orthorhombic GaIn2Sb3 [Imm2] was studied in MACE-MPA-0 (machine-learned potential), where its modulus of rigidity (Hill average) equals 20.30 GPa and its Young's modulus (Voigt–Reuss–Hill average) equals 52.74 GPa.

monoclinic P3Sb [Pm] was studied in PET-OMat-S (machine-learned potential) (remark: doubtful: it relaxed to a cell whose proportions differ from the given one's by over 8%), where its modulus of rigidity (Hill average) equals 20.24 GPa, its Young's modulus (Voigt–Reuss–Hill average) equals 50.86 GPa, its Poisson's ratio νH in the Hill approximation equals 0.257, its longitudinal wave speed cL in a polycrystal equals 3.899 km s⁻¹, its aggregate shear-wave velocity VS equals 2.231 km s⁻¹ and its Debye temperature ΘD from the average sound velocity equals 263.7 K.

Within SevenNet-0 (machine-learned potential), rhombohedral AlGaIn2O6 [R3] is found to have a modulus of rigidity (Hill average) of 67.86 GPa, a Young's modulus (Voigt–Reuss–Hill average) of 177.8 GPa, an elastic modulus C11 of 296.8 GPa, an elastic modulus C12 of 140.1 GPa, an elastic modulus C13 of 89.24 GPa and an elastic modulus C33 of 211.4 GPa.

Within MACE-MPA-0+D3(BJ) (machine-learned potential), trigonal Ga3InSe3Te [P3m1] is found to have a modulus of rigidity (Hill average) of 17.35 GPa, a Young's modulus (Voigt–Reuss–Hill average) of 43.92 GPa, an elastic modulus C11 of 68.74 GPa, an elastic modulus C12 of 22.38 GPa, an elastic modulus C13 of 13.64 GPa and an elastic modulus C33 of 50.27 GPa.

Within PBEsol, cubic titanium orthosilicate [F-43m] (lattice parameters set to ZrSiO4 values) is found to have a modulus of rigidity (Hill average) of 32.92 GPa, a Young's modulus (Voigt–Reuss–Hill average) of 84.71 GPa, an elastic modulus C11 of 98.66 GPa, an elastic modulus C12 of 49.84 GPa and an elastic modulus C44 of 40.23 GPa.

Within SevenNet-0+D3(BJ) (machine-learned potential), tetragonal BiGa4Sb3 [P-4m2] is found to have a modulus of rigidity (Hill average) of 15.10 GPa, a Young's modulus (Voigt–Reuss–Hill average) of 40.90 GPa, an elastic modulus C11 of 68.32 GPa, an elastic modulus C12 of 32.57 GPa, an elastic modulus C13 of 38.98 GPa and an elastic modulus C33 of 62.60 GPa.

Within PBE, rhombohedral MgSe2Zn [R3m] is found to have a modulus of rigidity (Hill average) of 20.20 GPa, a Young's modulus (Voigt–Reuss–Hill average) of 53.42 GPa and a ΔE relative to R-3m of -168.1 meV per atom.

rhombohedral Al3O6Sc [R-3] was studied in PBEsol, where its modulus of rigidity (Hill average) equals 109.8 GPa, its Young's modulus (Voigt–Reuss–Hill average) equals 273.7 GPa, its elastic modulus C11 equals 396.1 GPa, its elastic modulus C12 equals 110.5 GPa and its elastic modulus C13 equals 79.59 GPa.

orthorhombic Mg3SSe2 [Imm2] was studied in PET-OMAD-S (machine-learned potential), where its modulus of rigidity (Hill average) equals 12.95 GPa, its Young's modulus (Voigt–Reuss–Hill average) equals 35.69 GPa, its Poisson's ratio νH in the Hill approximation equals 0.378, its longitudinal wave speed cL in a polycrystal equals 4.757 km s⁻¹, its aggregate shear-wave velocity VS equals 2.104 km s⁻¹ and its Debye temperature ΘD from the average sound velocity equals 242.2 K.

Within PET-OMAD-S+D3(BJ) (machine-learned potential), monoclinic LiSbSe2 [Cm] (remark: doubtful: the cell is unstable against strain in DFT) is found to have a modulus of rigidity (Hill average) of 16.20 GPa, a Young's modulus (Voigt–Reuss–Hill average) of 43.87 GPa, a Poisson's ratio νH in the Hill approximation of 0.354, a longitudinal wave speed cL in a polycrystal of 3.618 km s⁻¹, an aggregate shear-wave velocity VS of 1.719 km s⁻¹ and a Debye temperature ΘD from the average sound velocity of 206.4 K.

Within SevenNet-0 (machine-learned potential), austenite (elemental iron) (remark: not the ground state) is found to have a modulus of rigidity (Hill average) of 53.96 GPa, a Young's modulus (Voigt–Reuss–Hill average) of 108.1 GPa, an elastic modulus C11 of 48.49 GPa, an elastic modulus C12 of 29.98 GPa, an elastic modulus C44 of 138.6 GPa and a Poisson's ratio νH in the Hill approximation of 0.002. As measured, it has a Young's modulus of 120 GPa (austenite (fcc), 1185 K, dynamic technique), a C11 of 154 GPa (fcc, 1428 K), a C12 of 122 GPa (γ (fcc), single crystal, 1428 K, adiabatic, approximate) and a C44 of 77 GPa (fcc, 1428 K). As measured, Fe (Im-3m) has a shear modulus of 82.2 GPa (averaged from the elastic constants by Kröner's method, at room temperature, by resonant ultrasound spectroscopy, on a single crystal). As measured, Fe (α) has a Poisson's ratio of 0.29 (298 K, isotropic solid).

spinel dicadmium stannate was studied in MACE-MPA-0 (machine-learned potential), where its modulus of rigidity (Hill average) equals 33.86 GPa, its Young's modulus (Voigt–Reuss–Hill average) equals 92.37 GPa, its elastic modulus C11 equals 152.3 GPa, its elastic modulus C12 equals 93.89 GPa, its elastic modulus C44 equals 37.37 GPa and its Poisson's ratio νH in the Hill approximation equals 0.364.